First-principles data

intermetallic MnZn (Pm-3m) / PBEsol / DOS near E_F (about ±0.2 eV) 0.507 states/eV per atom / spin polarization near the Fermi level -56.59 % / C12 135.2 GPa / C44 124.8 GPa / largest local magnetic moment (spin contribution) 2.702 Bohr magnetons; vs experimental value: Mn0.50Zn0.50 (alloy, β1, CsCl type, Pm-3m): ordered moment = 3.4 μB (for Mn, canted, total Mn moment, neutron diffraction)
tantalum niobium titanium silicide (TaNbTi2Si4) (Pmmm), at 2.5 GPa / WC / DOS near E_F (about ±0.2 eV) 0.543 states/eV per atom
molybdenum vanadium sulfide (MoVS4) (P-6m2), (0001)-plane biaxial strain: +1% / rev-vdW-DF2 / DOS near E_F (about ±0.2 eV) 0.323 states/eV per atom / spin polarization near the Fermi level -40.94 % / largest local magnetic moment (spin contribution) 0.705 Bohr magnetons
CMoNNb (P3m1), +0.5% uniaxial deformation along [0001] / LDA / DOS near E_F (about ±0.2 eV) 0.382 states/eV per atom / mean carrier speed at the Fermi energy 3.255 10⁵ m/s
Br2Sb2TiZr, 2D sheet, using the ZrTiAs2Br2 cell parameters / PBE (remark: doubtful) / DOS near E_F (about ±0.2 eV) 0.552 states/eV per atom
intermetallic FePd (R-3m) / vdW-DF-C09 / DOS near E_F (about ±0.2 eV) 0.829 states/eV per atom / mean carrier speed at the Fermi energy 3.933 10⁵ m/s / spin polarization near the Fermi level -67.83 % / largest local magnetic moment (spin contribution) 2.881 Bohr magnetons; vs experimental value: FePd (CuAuI type, P4/mmm): ordered moment = 2.85 μB (for Fe)
hafnium tantalum carbide (HfTaC2) (R-3m) / PBEsol / DOS near E_F (about ±0.2 eV) 0.278 states/eV per atom / mean carrier speed at the Fermi energy 7.418 10⁵ m/s
TiNbO4 (P-4m2) / RPBE / DOS near E_F (about ±0.2 eV) 0.683 states/eV per atom / spin polarization near the Fermi level 90.16 % / largest local magnetic moment (spin contribution) 0.495 Bohr magnetons
niobium molybdenum telluride (NbMoTe4) (P-6m2) / LDA / DOS near E_F (about ±0.2 eV) 0.568 states/eV per atom
manganese sulfide (MnS2) (Pnnm) / AM05 (remark: doubtful) / DOS near E_F (about ±0.2 eV) 0.283 states/eV per atom
tin cadmium sulfide (SnCdS2) (P4/mmm) / rVV10 / DOS near E_F (about ±0.2 eV) 0.182 states/eV per atom / mean carrier speed at the Fermi energy 6.714 10⁵ m/s
rock-salt AgF (Fm-3m) / PBEsol / DOS near E_F (about ±0.2 eV) 0.642 states/eV per atom / mean carrier speed at the Fermi energy 1.846 10⁵ m/s / C11 89.11 GPa / C12 72.29 GPa / C44 -6.64 GPa
PtPdSi (F-43m), -1.5% biaxial strain in the (001) plane / BLYP / DOS near E_F (about ±0.2 eV) 0.401 states/eV per atom / mean carrier speed at the Fermi energy 7.549 10⁵ m/s / mean biaxial stress (tension positive) 0.167 GPa
titanium molybdenum nitride (TiMoN2) (P3m1) / RPBE / DOS near E_F (about ±0.2 eV) 0.444 states/eV per atom / mean carrier speed at the Fermi energy 2.432 10⁵ m/s
strontium ruthenium oxide (SrRuO3) (I4/mcm), (001)-plane biaxial strain: -2.4%, cell clamped out of plane / PW91 / DOS near E_F (about ±0.2 eV) 0.483 states/eV per atom / spin polarization near the Fermi level -19.62 % / largest local magnetic moment (spin contribution) 1.103 Bohr magnetons; vs experimental value: unstrained SrRuO3 (Pnma): ordered moment = 1.4 μB (for Ru, neutron powder diffraction)
NbMoAs4 (Cm), +2.4% uniaxial strain along [010] / PBEsol / DOS near E_F (about ±0.2 eV) 0.485 states/eV per atom / strain energy 4.921 meV atom⁻¹ / uniaxial stress σ (positive in tension) 3.511 GPa
intermetallic Pt3Ag (Pm-3m), using the Pt3Zn cell parameters / WC+SOC (remark: doubtful) / DOS near E_F (about ±0.2 eV) 0.882 states/eV per atom
SrTi2ZrO6 (P4/mmm), at 12 GPa / LDA / DOS near E_F (about ±0.2 eV) 0.441 states/eV per atom
hafnium tin sulfide (HfSnS4) (Cmmm), -1.5% uniaxial deformation along [100] / optB88-vdW / DOS near E_F (about ±0.2 eV) 0.079 states/eV per atom
iron sulfide (Fe2S3) (R-3c) / revTPSS (remark: doubtful) / DOS near E_F (about ±0.2 eV) 0.310 states/eV per atom
lead niobium titanium oxide (Pb2NbTiO6) (Pmm2) / r2SCAN / DOS near E_F (about ±0.2 eV) 0.260 states/eV per atom
GeNi3Si3Ta (Pm), (001)-plane biaxial strain: +0.75% / PBE / DOS near E_F (about ±0.2 eV) 0.427 states/eV per atom / strain energy 1.098 meV atom⁻¹ / mean biaxial stress (tension positive) 1.529 GPa
rhombohedral Sb / LDA (remark: doubtful: the k-mesh, or the interpolation on it, may be too coarse) / DOS near E_F (about ±0.2 eV) 0.084 states/eV per atom
intermetallic NiCdSn8 (C222) / revPBE / DOS near E_F (about ±0.2 eV) 0.518 states/eV per atom
copper gallium oxide (CuGaO2) (R3m), -0.5% uniaxial deformation along [1-100] / PBEsol / DOS near E_F (about ±0.2 eV) 0.357 states/eV per atom / mean carrier speed at the Fermi energy 1.781 10⁵ m/s / strain energy 0.064 meV atom⁻¹ / uniaxial stress σ (positive in tension) -0.256 GPa
molybdenum nitride (MoN) (P6_3/mmc), (0001)-plane biaxial strain: +1.5% / LDA / DOS near E_F (about ±0.2 eV) 0.412 states/eV per atom
intermetallic Pt2CuPb (Fm-3m) / r2SCAN / DOS near E_F (about ±0.2 eV) 0.468 states/eV per atom / mean carrier speed at the Fermi energy 7.910 10⁵ m/s
Cd2S3Sn2Te (P3m1) / PBE+D3(BJ) / DOS near E_F (about ±0.2 eV) 0.065 states/eV per atom
AlIn3NSb3 (Pmm2), (001)-plane biaxial strain: +1%, cell clamped out of plane / SCAN / DOS near E_F (about ±0.2 eV) 0.167 states/eV per atom
Ni3In2PBr (R3m), -1% biaxial strain in the (0001) plane / r2SCAN / DOS near E_F (about ±0.2 eV) 0.438 states/eV per atom
titanium iridium nickel silicide (TiIrNi2Si4) (Pm), using the TiIrPd2Si4 cell parameters / LDA / DOS near E_F (about ±0.2 eV) 0.352 states/eV per atom
SSeSn (P-6m2) / revPBE / DOS near E_F (about ±0.2 eV) 0.412 states/eV per atom